{"compound": "hcp La", "space_group": "P63/mmc", "observed": "La (Fm-3m): volume 37.13 Å³/atom (diffraction)", "method": "PBE+SOC", "volume per atom [Å³ per atom]": 38}